First-principles data

lanthanum iron cobalt boride (LaFeCoB2) [I-4m2]
functional: PBEsol
remark: doubtful: it relaxed to a cell whose proportions differ from the given one's by over 8%
elastic Debye temperature θD: 468.9 K
C11: 308.9 GPa
C12: 82.59 GPa
C13: 81.27 GPa
C33: 198.5 GPa
C44: 52.32 GPa

Cd5SSe4 [C2/m]
functional: PET-MAD-S 1.6 (machine-learned potential)
elastic Debye temperature θD: 254.9 K

niobium vanadium boride (Nb2V2B3) [C2/m]
functional: r2SCAN
elastic Debye temperature θD: 647.9 K

Nb4Co3IrPb4 intermetallic [P-43m]
functional: r2SCAN
elastic Debye temperature θD: 293.1 K

lutetium silicide (LuSi) [P2_1/m]
functional: HSE06
elastic Debye temperature θD: 360.9 K

IrNi5Zn6 intermetallic [Cmmm]
functional: PBEsol
elastic Debye temperature θD: 318.7 K

Sc6CN2 [C2/m]
functional: PBEsol
elastic Debye temperature θD: 539.4 K

Mg4Sc5Ni intermetallic [P4/mmm]
functional: PBEsol
elastic Debye temperature θD: 358.9 K

PdPt2Al intermetallic [P4/mmm]
functional: MACE-MPA-0 (machine-learned potential)
elastic Debye temperature θD: 308.8 K

ZrTi5NbBi intermetallic [Amm2]
functional: r2SCAN
elastic Debye temperature θD: 302.0 K

Y6P5Bi [C2/m]
functional: PET-OMAD-S (machine-learned potential)
elastic Debye temperature θD: 356.1 K

thortveitite-type Cd2V2O7
functional: r2SCAN
elastic Debye temperature θD: 350.6 K

CoSbO4 [C2/c]
functional: PET-OMat-S (machine-learned potential)
elastic Debye temperature θD: 299.5 K

palladium silver oxide (Pd3AgO6) [Cmmm]
functional: MACE-MPA-0 (machine-learned potential)
elastic Debye temperature θD: 379.0 K

NaSr2Pb2B3N6 [Fmmm]
functional: r2SCAN
elastic Debye temperature θD: 363.1 K

scandium thallium indium selenide (Sc4TlIn3Se8) [R-3m]
functional: MACE-MPA-0 (machine-learned potential)
elastic Debye temperature θD: 235.2 K

scandium indium chromium fluoride (ScInCrF6) [C2]
functional: PBEsol
elastic Debye temperature θD: 209.2 K

Lu4SO7 [Cm]
functional: HSE06
elastic Debye temperature θD: 333.4 K

CuCdAlS3 [Cm]
functional: PBEsol
elastic Debye temperature θD: 315.9 K

tantalum platinum silicide (TaPtSi) [P2_1/m]
functional: r2SCAN
elastic Debye temperature θD: 333.1 K
measured: TaPtSi (Pnma): Debye temperature = 318 K (polycrystal, calorimetric, low-temperature specific heat)

SrMgO2 [P3121]
functional: PBEsol
elastic Debye temperature θD: 423.2 K

Ni6AuAg3InSn [P3m1]
functional: PET-OMat-S (machine-learned potential)
elastic Debye temperature θD: 259.2 K

Nb2Au [Fmmm]
functional: r2SCAN
elastic Debye temperature θD: 265.8 K

CuAgAl2S2Te2 [P1]
functional: HSE06
elastic Debye temperature θD: 263.4 K